{"compound": "AlS₄", "space_group": "I4₁/amd, no. 141", "method": "r²SCAN+rVV10", "volume [Å³ per atom]": 24}
{"compound": "CaY₂H₄O₂", "space_group": "Imm2, no. 44", "method": "DFT (r2SCAN)", "electron mass in the lightest direction [mₑ]": 1.09, "electron mass in the heaviest direction [mₑ]": 4.49, "density-of-states mass of the electrons [mₑ]": 4.84, "electrons' distance to the next band at their edge [eV]": 1.59, "electrons' least distance to the next band, among the states near their edge [eV]": 0.48, "hole mass in the lightest direction [mₑ]": 0.69}
{"compound": "CaIr₂B₂", "space_group": "Fddd, no. 70", "experimental value": "volume = 14.59 Å³/atom (diffraction)", "method": "r²SCAN+rVV10", "volume [Å³ per atom]": 15}
{"compound": "SrCa7Pd2", "space_group": "Fm-3m", "method": "DFT (r2SCAN)", "mean ε2 of the transitions between bands from 800 to 2500 nm": 34.2, "mean absorption of a small sphere in water from 700 to 1350 nm [μm² per μm³]": 5.5, "mean absorption of a small sphere in water from 400 to 700 nm [μm² per μm³]": 65.6}
{"compound": "Li₅Sr₄Mg₁₁P₄", "space_group": "P4/nmm, no. 129", "method": "DFT (r2SCAN)", "width of the hyperbolic range of photon energy [eV]": 0.11, "chroma C*": 21, "lightness L*": 87, "redness a*": -1, "yellowness b*": 21, "least plasma energy over polarisations [eV]": 0.00}
{"compound": "TiGeO₄", "space_group": "Pmmm, no. 47", "method": "r²SCAN, of the electrons alone, at long wavelengths", "refractive index": 2.341, "birefringence": 0.226}
{"compound": "BaHg₂As₂", "space_group": "I4/mmm, no. 139", "method": "DFT (r2SCAN)", "volume [Å³ per atom]": 26}
{"compound": "Ba₅Se₃Cl₄", "space_group": "R-3m, no. 166", "method": "r²SCAN+rVV10", "formation energy [eV per atom]": -2.7}
{"compound": "Sc₃ReC₄", "space_group": "Immm, no. 71", "system": "wavelength: 633, thickness: 10", "method": "DFT-PBE", "least plasma energy over polarisations [eV]": 1.76, "reflectance at 633 nm [%]": 41, "plasmonic quality −ε1/ε2 at 633 nm": 0.00, "lightness L*": 73, "redness a*": -4, "yellowness b*": -5}
{"compound": "ordered In₀.₅Ga₀.₅S", "space_group": "C2/c, no. 15", "method": "r²SCAN+rVV10", "volume [Å³ per atom]": 24}
{"compound": "WO3", "space_group": "Cmcm", "experimental value": "WO3 (P21/c): volume = 13.24 Å³/atom (diffraction)", "method": "r²SCAN+rVV10", "volume [Å³ per atom]": 14}
{"compound": "ZrTcSi", "space_group": "P-62m, no. 189", "method": "PBEsol, at 300 K with vibrations", "volume at 300 K with vibrations by PBEsol [Å³ per atom]": 15.81}
{"compound": "Li₂SnO₃", "space_group": "C2/m, no. 12", "method": "DFT (r2SCAN)", "volume [Å³ per atom]": 10}
{"compound": "NaAlSiTe₄", "space_group": "I-4, no. 82", "method": "hybrid DFT (HSE06)", "computed least direct gap [eV]": 2.26, "computed band gap with spin-orbit coupling [eV]": 1.97}
{"compound": "BiCdO₃", "space_group": "R3, no. 146", "method": "DD-r²SCANH with spin-orbit coupling", "excess of the least direct gap over the band gap by DD-r2SCANH [eV]": 0.32}
{"compound": "matlockite-type SrClF", "method": "hybrid DFT (HSE06)", "computed band gap [eV]": 7.4}
{"compound": "CsYSe4", "space_group": "P4/nbm", "method": "r²SCAN+rVV10", "density [g/cm³]": 5.10, "energy above competing phases [meV/atom]": -13, "cohesive energy [eV/atom]": 4.04}
{"compound": "eta-Mn3N2", "space_group": "I4/mmm", "method": "DFT (r2SCAN)", "net magnetic moment [μB per atom]": 0.0}
{"compound": "ordered Mg₀.₁₂₅Zn₀.₈₇₅", "space_group": "P-6m2, no. 187", "method": "DFT (r2SCAN)", "net magnetic moment [μB per atom]": 0.0}
{"compound": "Rb2Zn3S4", "space_group": "C222", "system": "temperature: 300", "method": "Boltzmann equation in PET-MAD, on a structure that the potential relaxed and DFT didn't", "share of the lattice thermal conductivity that is tunnelling between modes at 300 K by the Boltzmann equation in a learned potential [%]": 12, "share of the heat-carrying phonons' scattering that is by four-phonon collisions at 300 K by the Boltzmann equation in a learned potential [%]": 15, "free path beyond which half of the heat is carried at 300 K by the Boltzmann equation in a learned potential [nm]": 10.7}
{"compound": "NaH2Se(SeH)", "space_group": "P21", "method": "rev-vdW-DF2", "net magnetic moment [μB per atom]": 0.0}
{"compound": "Pd₂B", "space_group": "Pnnm, no. 58", "method": "DFT-PBEsol", "phonon-limited resistivity at 300 K along the best direction [μΩ cm]": 7.55, "ratio of the highest to the lowest resistivity by direction": 3.06, "phonon-limited resistivity at 77 K by Ziman's formula [μΩ cm]": 2.05, "rise of the phonon-limited resistivity with temperature at 300 K [% per K]": 0.37, "Drude lifetime of the electrons at 300 K [fs]": 13.6, "plasma energy in PBEsol [eV]": 5.73}
{"compound": "Li₃LaMoN₄", "space_group": "I222, no. 23", "method": "DFT (r2SCAN)", "volume [Å³ per atom]": 12}
{"compound": "Ti₂CH", "space_group": "P3m1, no. 156", "method": "DFT-PBEsol", "rise of pressure for each kelvin at fixed volume and 300 K by PBEsol [MPa/K]": 2.63}